DFT results

According to PBEsol, Fe<sub>4</sub>Cd<sub>3</sub>Ge (No. 123) has an elastic stiffness c13 of 111.5 GPa, an elastic stiffness c33 of 139.0 GPa, an elastic stiffness c44 of 81.96 GPa, a largest local magnetic moment (spin contribution) of 2.617 μ_B, a Poisson's ratio (Voigt–Reuss–Hill average) of 0.316 and a polycrystalline longitudinal sound velocity of 4.658 km s⁻¹.
According to HSE06, YInRu<sub>2</sub>O<sub>7</sub> (No. 74) (remark: not the ground state) has a total magnetic moment per atom of 0.36 μB/atom.
At the r2SCAN level, Hg3Cd5S7Se (P3m1) shows an enthalpy of formation of -0.56 eV atom⁻¹.
According to r2SCAN, FeCo<sub>2</sub>Pb (No. 225) has a mass density of 11.28 g/cc, a nearest-neighbor distance averaged over all atoms of 2.631 Å, a unit cell dimension a of 6.075 Å and an average distance from the Pb site to its 8 nearest neighbors of 2.631 Å.
According to PBEsol, Sr<sub>2</sub>FeO<sub>4</sub> (No. 139) (spins up-down-up-down) (remark: doubtful) has an energy relative to the FM-initialized state of 244.2 meV per Fe atom.
At the PBEsol level, KAg<sub>2</sub>PCl<sub>6</sub> (No. 146) (+2% biaxial strain in the (0001) plane) shows a calculated direct gap E<sub>g</sub>,dir of 2.669 eV.
At the r2SCAN level, In<sub>2</sub>AlAsSb<sub>2</sub> (No. 22) (remark: doubtful: it includes the strain energy of another functional's geometry) shows an enthalpy of formation of 0.01 eV atom⁻¹.
At the r²SCAN+SOC level, hexagonal close-packed Ni (+1.5% shear strain between [0001] and [1-100]) shows a total magnetic moment per atom of 0.70 μB/atom. In experiments on unstrained Ni (Fm-3m), the saturation moment per atom is 0.616 μB.
At the HSE06 level, Sc2PdSi2 (C2/m) (+2.4% uniaxial strain along [001], other dimensions held) shows a total energy per atom referenced to zero strain of 6.087 meV atom⁻¹ and a uniaxial stress (tension positive) of 4.596 GPa.
At the PBEsol level, YP (No. 63) shows an average volume per atom of 21.1 Å3/atom. In experiments on YP (Fm-3m), the volume is 22.57 Å³/atom (diffraction).
At the HSE06 level, Cu<sub>2</sub>BiScSe<sub>4</sub> (No. 42) shows a calculated energy band gap of 1.47 eV.
At the PBEsol+D3(BJ) level, AlAsSSe<sub>3</sub> (No. 1) shows an effective mass of electrons of 0.65 m_e.
According to DD-r²SCANH, ZrTiGe2O8 (I-4) (+2.4% biaxial strain in the (001) plane, other dimensions held) has a calculated direct gap E<sub>g</sub>,dir of 4.566 eV.
According to r²SCAN+rVV10, W<sub>6</sub>PtAl (No. 200) (remark: doubtful) has an electronic density of states near the Fermi level (within about 0.2 eV) of 0.345 states/eV per atom.
At the PET-OMat-S (machine-learned potential) level, Pd<sub>3</sub>Ag<sub>2</sub>Cu<sub>2</sub> (No. 12) shows a wavenumber of the lowest-lying optical phonon at the Brillouin zone centre (negative if imaginary) of 85.47 cm-1.
At the HSE06 level, CaAu4Sb2 (R-3m) (remark: doubtful: it includes the strain energy of another functional's geometry) shows an enthalpy of formation of -0.33 eV atom⁻¹.
At the r2SCAN level, InRhF<sub>6</sub> (No. 148) shows an effective mass of electrons of 2.20 m_e.
At the optB86b-vdW+U level, MnGa<sub>2</sub>PO<sub>8</sub> (No. 65) shows a calculated energy band gap of 0.00 eV.
At the r2SCAN level, FeSiO<sub>3</sub> (No. 51) shows a largest local magnetic moment (spin contribution) of 3.654 μ_B.
According to SevenNet-0 (machine-learned potential), Hf<sub>2</sub>Si<sub>3</sub>N<sub>5</sub> (No. 139) has an enthalpy of formation of -0.71 eV atom⁻¹.
According to PBEsol, Sr2AuSb (Fm-3m) has an average volume per atom of 29.2 Å3/atom.
According to PET-MAD-S 1.6 (machine-learned potential), Ag2HgSiS2Te2 (C2) has an average volume per atom of 26.4 Å3/atom.
At the r2SCAN level, WPO<sub>4</sub>F (No. 15) (+2% biaxial strain in the (001) plane, other dimensions held) shows an electronic density of states near the Fermi level (within about 0.4 eV) of 0.695 states/eV per atom, a total energy per atom referenced to zero strain of 4.345 meV atom⁻¹ and a half-trace of the in-plane stress tensor (compression negative) of 3.129 GPa.
According to PET-OMAD-S (machine-learned potential), TaAs (No. 109) (+5.4% shear strain between [110] and [001]) has a total energy per atom referenced to zero strain of 13.82 meV atom⁻¹ and a tangential stress of 4.813 GPa.
According to PBEsol, Nb<sub>2</sub>TaAl (No. 123) has an elastic stiffness c13 of 124.5 GPa, an elastic stiffness c33 of 274.2 GPa, an elastic stiffness c44 of 71.53 GPa, a Poisson's ratio (Voigt–Reuss–Hill average) of 0.319, a polycrystalline longitudinal sound velocity of 5.334 km s⁻¹ and a S-wave velocity of the polycrystalline material of 2.752 km s⁻¹.
At the HSE06 level, IrCo<sub>2</sub>Ni<sub>2</sub>Si<sub>10</sub> (No. 160) (at 3 GPa) shows an electronic density of states near the Fermi level (within about 0.4 eV) of 0.166 states/eV per atom.
At the r2SCAN level, MoCu<sub>3</sub> (No. 47) shows an average volume per atom of 12.7 Å3/atom.
At the r2SCAN level, Co5Ag3 (P3m1) (spins ferromagnetic) shows an average volume per atom of 13.4 Å3/atom.
At the MACE-MPA-0 (machine-learned potential) level, HfRhAgSn (F-43m) shows an elastic stiffness c11 of 141.2 GPa, an elastic stiffness c12 of 142.2 GPa and an elastic stiffness c44 of 63.91 GPa.
According to optB88-vdW, Ba2ScBiHf2O9 (Cmmm) (remark: doubtful) has a hole eff. mass (directional harmonic avg.) of 1.623 m_e.
At the r2SCAN level, ZrCo<sub>2</sub>Sb<sub>2</sub> (No. 164) shows an average volume per atom of 18.2 Å3/atom.
According to rev-vdW-DF2, tetragonal BiOBr (No. 129) (-4.5% biaxial strain in the (001) plane) has a calculated energy band gap of 2.58 eV. As measured, unstrained BiOBr (P4/nmm) has a band gap of 2.87 eV.